DFT (r2SCAN) run on Ti2Ga (P63/mmc) finished: volume = 16.1 Å³/atom; vs experiment: volume = 16.15 Å³/atom (diffraction)
DFT (r2SCAN) run on NaCrF3 (Cc, No. 9) finished: volume = 13.1 Å³/atom
r²SCAN+U run on Ni5Nb2O10 (Cmmm) finished: volume = 11.3 Å³/atom
DFT (r2SCAN) run on Li2TaSbO6 (R3, No. 146) finished: volume = 10.4 Å³/atom
DFT-PBE run on W2P (P4/nmm, No. 129) finished: volume = 14.9 Å³/atom
r²SCAN+rVV10 run on Li4MnGaAs3 (Pmmn) finished: volume = 17.7 Å³/atom
DFT-PBE run on Sc2Zr3Si4 (P21/c, No. 14) finished: volume = 18.5 Å³/atom
DFT (r2SCAN) run on LaAuSi (P63/mmc, No. 194) finished: volume = 23.4 Å³/atom
DFT (r2SCAN) run on Na2Ag2F9 (C2/m) finished: volume = 12.7 Å³/atom
r²SCAN+U run on NiMn2Cl6 (P2/m) finished: volume = 21.6 Å³/atom
r²SCAN+rVV10 run on RbCu3As3 (Pm-3n) finished: volume = 21.1 Å³/atom
DFT (r2SCAN) run on Li3Ni2Al3O8 (R-3m, No. 166) finished: volume = 8.3 Å³/atom
r²SCAN+rVV10 run on Li7Pr2C (P2/m, No. 10) finished: volume = 22.8 Å³/atom
DFT-PBE run on YNb3O6 (P6322, No. 182) finished: volume = 12.9 Å³/atom
DFT (r2SCAN) run on Rb2Cu3ScF12 (P1) finished: volume = 14.6 Å³/atom
r²SCANh run on CuAlGeSe4 (I-4, No. 82) finished: volume = 23.3 Å³/atom
rev-vdW-DF2 run on KTlO (C2/m, No. 12) finished: volume = 23.4 Å³/atom; vs experiment: volume = 23.41 Å³/atom (diffraction)
DFT (r2SCAN) run on ScRu2 (Fd-3m, No. 227) finished: volume = 16.2 Å³/atom
DFT (r2SCAN) run on KCuCrF6 (I-4m2, No. 119) finished: volume = 13.6 Å³/atom; vs experiment: KCuCrF6 (P21/c): volume = 13.50 Å³/atom (diffraction)
hybrid DFT (HSE06) run on ordered Ca2Mg0.5Cd0.5P2 (Cm, No. 8) finished: volume = 23.7 Å³/atom
DFT (r2SCAN) run on Ag3Sb4O13 (R3m) finished: volume = 13.7 Å³/atom
DFT (r2SCAN) run on YCu3Te3 (R-3, No. 148) finished: volume = 23.9 Å³/atom
DFT (r2SCAN) run on MnSbO3(OH) (P21, No. 4) finished: volume = 10.3 Å³/atom
r²SCAN+rVV10 run on PdRe2O8 (C2/m, No. 12) finished: volume = 15.4 Å³/atom
DFT (r2SCAN) run on Hf2Al3Ge3 (P-4m2, No. 115) finished: volume = 17.0 Å³/atom
r²SCAN+rVV10 run on Ba3BiO3Br3 (Pnma) finished: volume = 27.1 Å³/atom
r²SCAN+rVV10 run on ordered Mg0.8Cd0.2S (I4/m, No. 87) finished: volume = 18.1 Å³/atom
r²SCAN+rVV10 run on Zr4SiTe2Cl2 (I4/mmm, No. 139) finished: volume = 24.4 Å³/atom
DFT (r2SCAN) run on HoPtSn (P-62m, No. 189) finished: volume = 21.4 Å³/atom; vs experiment: volume = 21.00 Å³/atom (diffraction)
DFT-PBE run on CuV2Se4 (Fd-3m, No. 227) finished: volume = 20.3 Å³/atom
DFT (r2SCAN) run on Nd2Zn4Ga2As7 (P-3m1) finished: volume = 22.9 Å³/atom
DFT (r2SCAN) run on BeB2C2 (P-3m1) finished: volume = 7.9 Å³/atom